* triclinic CoCdP2O7 [P1]: hybrid DFT (HSE06) maximum absolute site-projected moment within Co spheres 2.66 μ_B
* cubic W4GaS8 [F-43m]: hybrid DFT (HSE06) maximum absolute site-projected moment within W spheres 0.16 μ_B
* orthorhombic FePO4 [Pbca]: hybrid DFT (HSE06) maximum absolute site-projected moment within Fe spheres 3.89 μ_B, maximum absolute site-projected moment within O spheres 0.11 μ_B; vs expt.: FePO4 (Pnma): ordered moment 4.15 μB (for Fe, at 2 K, by neutron diffraction, on a powder)
* orthorhombic Co2YNaF8 [Cmmm]: hybrid DFT (HSE06) maximum absolute site-projected moment within Co spheres 2.65 μ_B
* monoclinic NH4Ni(HCO2)Cl2 [C2/c]: hybrid DFT (HSE06) maximum absolute site-projected moment within Ni spheres 1.68 μ_B
* monoclinic TiLi2NaF8 [P2/m]: hybrid DFT (HSE06) maximum absolute site-projected moment within F spheres 0.48 μ_B
* orthorhombic CuTl2Cl3F [Cmmm]: hybrid DFT (HSE06) maximum absolute site-projected moment within Cu spheres 0.75 μ_B
* cubic Mn3MgLi2O8 [P4332]: hybrid DFT (HSE06) maximum absolute site-projected moment within Mn spheres 2.64 μ_B; vs expt.: ordered moment 3 μB (cation-ordered cubic spinel, powder, for Mn, 1.8 K, SQUID magnetisation isotherm up to 7 T)